r2SCAN+D3(BJ) predicts that Al1 As1 In2 Sb2 [P3m1] has an average volume per atom of 30.4 Å3/atom. r2SCAN meta-GGA predicts that MnNiB3O7 [Cmme] has a magnetic moment of 0.50 μ_B/atom. rSCAN predicts that FeSb [Cmcm] has a magnetic moment of 0.00 μ_B/atom. non-SCC DFTB (tight binding) gives 2H-silicon carbide [P6$_{3}$mc] (-1% axial strain in the [0001] direction) (remark: without LO-TO splitting) an ω$_{max}$(Γ) of 836 cm⁻¹. In the lab, unstrained SiC (3-layer polytype, F-43m) shows a highest zone-centre phonon of 795 cm⁻¹ (Raman). HSE06@PBE predicts that Ge1 N4 Si2 [Cc] has a calculated band-gap energy of 4.72 eV. DFT (PBE) predicts that RuSi2 [Fm-3m] has an average volume per atom of 15.2 Å3/atom. PET-MAD-S 1.6+D3(BJ) (machine-learned potential) gives KLiTa2O6 [R32] (at 4.5 GPa) an average volume per atom of 11.6 Å3/atom. DFT (PBE) predicts that a sheet of ZrTiSn2S8 (+1.5% biaxial strain in its plane) has an E$_{vac}$ − E$_{CBM}$ of 6.32 eV. PBE+D3(BJ) predicts that Mo1 S1 Se1 [P6$_{3}$mc] has a calculated band-gap energy of 0.68 eV. When Mo1 S1 Se1 (P3m1) is measured, the optical gap is 1.78 eV (film, 1 layer, 0 K, photoluminescence of the neutral exciton). DFT (PBE) gives Ba2TiTaO6 [P4/mmm] a near-Fermi-level density of states (DOS, window half-width ≈ 0.2 eV) of 0.243 states/eV per atom, a spin polarization around the Fermi energy of 4.59 % and a largest on-site spin moment of 0.115 μB. DFT (PBE) gives Al1 Ga6 In1 Sb8 [F$\bar{4}$3m] (external pressure of 1 GPa) an average volume per atom of 30.2 Å3/atom. DFT-LDA gives FePb2TaO6 [Fm-3m] a largest on-site spin moment of 3.920 μB. As measured, FePb2TaO6 (alloy, R3m) has an ordered moment of 3.08 μB (for Fe, 10 K, neutron powder diffraction). PET-OMAD-S (machine-learned potential) gives SC16 GaAs [Pa-3] a ΔE$_{f}$ of -0.19 eV/atom. As measured, GaAs (F-43m) has a formation enthalpy of -71 kJ/mol (298 K). DFT-LDA gives CrSe$_{2}$ (chromium diselenide) [P$\bar{3}$m1] (+3% axial strain in the [11$\bar{2}$0] direction) a near-Fermi-level density of states (DOS, window half-width ≈ 0.2 eV) of 0.641 states/eV per atom, an average v$_{F}$ of 3.501 10⁵ m/s, a spin polarization around the Fermi energy of 67.28 % and a largest on-site spin moment of 2.710 μB. revPBE predicts that C4 Hf1 Si3 [P3m1] (remark: doubtful) has an effective mass of electrons of 0.81 m_0. PET-OMAD-S (machine-learned potential) gives Ge1 S4 Se4 Sn2 Ti1 [C2] a wavenumber of the lowest-lying optical phonon at the Brillouin zone centre (negative if imaginary) of 41.53 cm⁻¹. r2SCAN meta-GGA predicts that K2 Nb1 O6 Sb1 [Pmm2] has a calculated band-gap energy of 1.30 eV. MACE-MPA-0 (machine-learned potential) gives Nb1 O6 Sc1 Sr2 [P4/mmm] a bulk modulus B$_{0}$ of 147 GPa. DFT (PBE) gives As1 In5 N4 [Imm2] a near-Fermi-level density of states (DOS, window half-width ≈ 0.2 eV) of 0.098 states/eV per atom, a Hill shear modulus of 40.69 GPa and a Young's modulus (Voigt–Reuss–Hill average) of 107.3 GPa. DFT (PBEsol) gives Mo1 N1 Ti1 [I$\bar{4}$m2] (in the unit cell of WMoN) a near-Fermi-level density of states (DOS, window half-width ≈ 0.2 eV) of 0.570 states/eV per atom. DFT (PBE) gives Hg1 Na2 O2 [I4/mmm] (+2.4% equibiaxial strain in (001)) an out-of-plane strain normal to (001) of -0.591 %. EAM (force field) gives Co1 Fe2 Pd1 [Pmmm] a wavenumber of the lowest-lying optical phonon at the Brillouin zone centre (negative if imaginary) of 109.4 cm⁻¹. DFT (PBEsol) predicts that PtPdSi4 [R-3m] (+4.5% shear strain between [1-100] and [0001]) has a near-Fermi-level density of states (DOS, window half-width ≈ 0.2 eV) of 0.432 states/eV per atom. PBE+D3(BJ) gives Ga1 Sb3 Se3 Te3 [Cm] a ⟨d$_{NN}$⟩ (Ga site, 5-fold coordination) of 2.936 Å. MACE-MPA-0 (machine-learned potential) gives Co6 Ge6 Ta1 [P6/mmm] (-2% axial strain in the [1$\bar{1}$00] direction) an average volume per atom of 12.9 Å3/atom. r2SCAN meta-GGA predicts that rock-salt silver chloride (+3% axial strain in the [001] direction) has an average volume per atom of 21.5 Å3/atom. When unstrained AgCl (Fm-3m) is measured, the volume is 21.33 Å³/atom (diffraction). DFT-LDA predicts that Se1 Te1 V1 [P3m1] (in the unit cell of NbSeTe) has a calculated band-gap energy of 0.00 eV. MS2 gives a 2D sheet of CdI$_{2}$ (cadmium iodide) an ionization potential (IP) of 6.56 eV. DFT (PBEsol) predicts that Al1 Ge1 Sr1 [P$\bar{6}$m2] (in the unit cell of BaAlGe) has a near-Fermi-level density of states (DOS, window half-width ≈ 0.2 eV) of 0.463 states/eV per atom and an average v$_{F}$ of 5.791 10⁵ m/s. GLLB-SC gives Sc2Ge2Se5 [P-3m1] a reciprocal of the direction-averaged inverse hole effective mass of 0.449 m_0. PW91 predicts that L10 MnPd [P4/mmm] (remark: doubtful: it includes the strain energy of another functional's geometry) has a ΔE$_{f}$ of -0.23 eV/atom. rev-vdW-DF2 gives Ta2VCN2 [Amm2] a near-Fermi-level density of states (DOS, window half-width ≈ 0.2 eV) of 0.207 states/eV per atom.